First-principles data

1. orthorhombic TaNb5As3P3 in Imm2, #44, neutral niobium vacancy (V_Nb) (site 2 of 5), 48-atom host supercell: HSE06 hybrid DFT electronic density of states near the Fermi level (within about 0.4 eV) 0.259 states/eV per atom
2. rhombohedral Ba2Pd6CuP in R-3m, #166: DFT (PBEsol) (remark: without LO-TO splitting) highest optical phonon frequency at Γ 416 1/cm
3. MoSi2-type Ti2Pd, germanium incorporated on the titanium sublattice (Ge_Ti), 1-in-18 replacement: r2SCAN meta-GGA cell length a 3.075 Å, c-axis lattice parameter 10.04 Å, mean distance between the dopant and its 14 nearest neighbours 2.929 Å, change in cell volume per atom -0.629 %
4. V3Mo5N8 in P2/m, neutral Mo vacancy (site 1 of 4), 32-atom cell, from the pure elements: r2SCAN+SOC (remark: doubtful: it includes the strain energy of another functional's geometry) formation energy E_f 2.75 eV
5. tetragonal Cs2CaH4 in I4/mmm, #139: r2SCAN meta-GGA cell length a 4.590 Å, c-axis lattice parameter 15.53 Å [experimental value: a = 4.597, c = 15.528 Å (diffraction)]
6. IrNi2 in I4/mmm, (001) surface, 15.4 Å film: r2SCAN+rVV10 electron work function 4.91 eV
7. tetragonal CaScGa in P4/nmm, #129, germanium incorporated on the gallium sublattice (Ge_Ga), 1-in-8 replacement: HSE06 hybrid DFT (remark: doubtful: the average over energy may be far from the value at the Fermi level itself, and can even change the other way) electronic density of states near the Fermi level (within about 0.4 eV) 0.311 states/eV per atom
8. Nb4InC2P in P-6m2, Cl substituting for P, 1 in 4: SevenNet-0 (machine-learned potential) substitution energy E_sub 0.73 eV
9. La4Sc, (110)-oriented slab, roughly 8 Å in thickness, corresponding to a {100} face of the cubic parent: DFT (PBEsol) calculated electronic band gap 0.00 eV
10. YNiGe2 in Cmcm, (100) surface, 6.1 Å film: HSE06 hybrid DFT electronic density of states near the Fermi level (within about 0.2 eV) 0.625 states/eV per atom
11. tetragonal Sc3Zn2Ga in P4/mmm, #123, neutral hydrogen in an interstitial position (H_i), 24-atom host supercell: DFT (PBEsol) electronic density of states near the Fermi level (within about 0.4 eV) 0.664 states/eV per atom
12. monoclinic Hf2RuAu6 (001) surface in C2/m, #12, 6.2 Å thick layer: HSE06 hybrid DFT (remark: doubtful: it includes the strain energy of another functional's geometry) surface formation energy 1.58 J/m²